Simulation summary

Calculations on trigonal Pt2HgSe3 (P-3m1) with r²SCAN yield a bulk modulus K of 62 GPa.
With r²SCAN, we obtain for tetragonal AlInZn3N4 (I-4m2) a cell volume per atom of 13.9 Å³/atom.
With r²SCAN, we obtain for trigonal Sc3N (P-3m1) a ΔHf of -1.08 eV atom⁻¹.
Calculations on rhombohedral Cr3VB8 (R-3m) with r²SCAN yield a G of 246.8 GPa and an elastic modulus (E) of 563 GPa.
As measured, Sr3Fe2O6 (I4/mmm) has a formation enthalpy of -684.6 kcal/mol (298 K). With HSE, we obtain for Ruddlesden-Popper Sr3Fe2O6 (I4/mmm) a ΔHf of -2.42 eV atom⁻¹.
Calculations on hexagonal SnZr2S6 (P63/mmc) with r2SCAN+rVV10 yield a calculated bandgap energy of 0.89 eV.
Calculations on the (10-10) surface of NaFe4N4 (P-3m1) with r²SCAN yield an electron work function of 3.68 eV.
Calculations on orthorhombic Mn2F5 (Cmcm) with r2SCAN+U yield a maximum atomic magnetic moment μ_max of 4.07 μ_B, a magnetic polarization J of 0.00 T and an energy by which FM order is favored over the best competing order of -8 meV per magnetic atom.
With HSE, we obtain for monoclinic AuHgTe2 (P21/c) a calculated bandgap energy of 0.00 eV.
Calculations on orthorhombic Cu2PdSb2 (Pmn21) with GGA-PBEsol yield a density ρ of 8.55 g/cm^3 and a N(EF) of 0.39 per eV per atom.
With DFT-LDA, we obtain for L12 IrMn3 a noncollinear stabilization energy relative to the most stable collinear configuration of 76.3 meV per magnetic atom, an energy gain of noncollinear order at fixed geometry of 76.3 meV per magnetic atom, a noncoplanar stabilization energy relative to the most stable coplanar or collinear spin configuration of 0.0 meV per magnetic atom, an energy gain of the lowest magnetic state found (collinear or noncollinear) over the trial's own order of 76.3 meV per magnetic atom, a spin-spin angle θij of the nearest noncollinear pair of 120 ° and a net magnetic moment per magnetic atom with unconstrained spin directions of 0.00 μ_B.
When MnF3 (C2/c) is measured, the ordered moment is 4 μB (monoclinic, for Mn, neutron diffraction). With r2SCAN+U, we obtain for monoclinic MnF3 (C2/c) a maximum atomic magnetic moment μ_max of 3.31 μ_B, a magnetic polarization J of 0.92 T and an energy by which FM order is favored over the best competing order of 8 meV per magnetic atom.
Calculations on trigonal Sn9Ni3Co9Zr8Sc (P31m) with r²SCAN yield a G of 77 GPa and an elastic modulus (E) of 192 GPa.
With r2SCAN+DMFT at 600 K with a fixed double counting, paramagnetic, we obtain for orthorhombic ZnMn3Nb3Si2 (Pnma) a DMFT spectral gap in the paramagnetic state of 0.0 eV, a max. local √⟨m_z²⟩ (DMFT) of 2.73 μ_B and a largest long-lived local moment of the paramagnet along a single axis from dynamical mean-field theory of 2.11 μ_B.
With r²SCAN, we obtain for the (100) face of orthorhombic Li4AsN3 (Ibca) (remark: may be polar) a surface formation energy of 1.39 J/m².
Calculations on cubic langbeinite Tl2Mn2S3O12 with r2SCAN+U+rVV10 (remark: the magnetic order is undecided) yield a maximum atomic magnetic moment μ_max of 4.29 μ_B, a magnetic polarization J of 0.00 T and an energy by which FM order is favored over the best competing order of -3 meV per magnetic atom.
Calculations on monoclinic Ni3Fe3Sb4 (P2/m) with r2SCAN+rVV10 yield a cell volume per atom of 16.4 Å³/atom.
With r²SCAN, we obtain for tetragonal RuCaO4 (I41/amd) a G of 25 GPa and an elastic modulus (E) of 69 GPa.
As measured, OsCrSr2O6 (R-3) has an ordered moment of 2.03 μB (for Cr, give or take 0.3, at 2 K, by neutron diffraction, on a powder). As measured, OsCrSr2O6 (R-3) has a saturation moment per atom of 0.022 μB (polycrystal, 4.5 K, vibrating-sample magnetometry up to 35 T). With r2SCAN+U, we obtain for monoclinic OsCrSr2O6 (C2/m) a maximum atomic magnetic moment μ_max of 2.25 μ_B, a magnetic polarization J of 0.00 T and an energy by which FM order is favored over the best competing order of -221 meV per magnetic atom.
With r²SCAN, we obtain for tetragonal Pt4Ni3 (I4/mmm) a bulk modulus K of 240 GPa.
Calculations on tetragonal Sn3TiO5 (I4/mmm) with r2SCAN+rVV10 yield a cell volume per atom of 16.7 Å³/atom.
With r²SCAN, we obtain for SrMgPF (P63mc) a density ρ of 3.21 g/cm^3, an energy relative to the most stable decomposition products of 49 meV atom⁻¹ and an energy of cohesion of 4.21 eV atom⁻¹.
Calculations on monoclinic W3RuFeMn3O16 (C2) with r2SCAN+U yield a cell volume per atom of 11.2 Å³/atom.
With r²SCAN, we obtain for orthorhombic Al4FeZr (Cmcm) a maximum atomic magnetic moment μ_max of 1.70 μ_B, a magnetic polarization J of 0.00 T, an absolute DOS spin polarization at EF of 0.00 % and an energy by which FM order is favored over the best competing order of -72 meV per magnetic atom.
Calculations on the (0001) face of rhombohedral In2Fe4NaSbO12 (R3) with r2SCAN+U yield a surface formation energy of 1.21 J/m².
Calculations on orthorhombic NiNbLa6 (Pmmn) with r²SCAN (remark: the magnetic order is undecided) yield a net magnetization of 0.05 Bohr magnetons per atom.
Calculations on monoclinic TiPtYTe5 (P21/m) with r2SCAN+rVV10 yield a cell volume per atom of 27.8 Å³/atom.
With r2SCAN+rVV10, we obtain for monoclinic VIr2O7 (Cc) a calculated bandgap energy of 0.00 eV.
With r2SCAN+U, we obtain for monoclinic RuNi2Li3O6 (C2) a maximum atomic magnetic moment μ_max of 1.68 μ_B, a magnetic polarization J of 0.00 T and an energy by which FM order is favored over the best competing order of -43 meV per magnetic atom.
Calculations on tetragonal GaMn2SrGe (I4mm) with r²SCAN yield a density ρ of 5.49 g/cm^3, an energy relative to the most stable decomposition products of 36 meV atom⁻¹, an energy of cohesion of 3.41 eV atom⁻¹ and a N(EF) of 0.44 per eV per atom.
Calculations on monoclinic CoKSe2 (C2/c) with r2SCAN+rVV10 yield a net magnetization of 0.00 Bohr magnetons per atom.
Calculations on triclinic Au3Sc2P4 (P-1) with r2SCAN+rVV10 yield a cell volume per atom of 19.4 Å³/atom.